Crystal	Space group	System	Theory	Remark	Result	observed
Ca₆GeO₂Sn	P4/mmm	+2.4% biaxial strain in the (001) plane, other dimensions held	PBE+D3(BJ)	-	energy relative to the unstrained cell 10.71 meV/atom; mean in-plane stress, positive in tension 3.241 GPa	-
AlSb	F-43m	+0.8% uniaxial strain along [110]	PBE+D3(BJ)	without LO-TO splitting	highest zone-center phonon 317 cm⁻¹	unstrained AlSb (F-43m): highest zone-centre phonon 319 cm⁻¹ (infrared reststrahlen reflectivity)
B1 LaTe	-	-	DFT (r2SCAN)	-	bulk modulus 58 GPa	bulk modulus 60.6 GPa
CrFePtNi	P4mm	on the lattice of MoFePtNi	WC	-	magnetic moment 0.9 μB per atom	-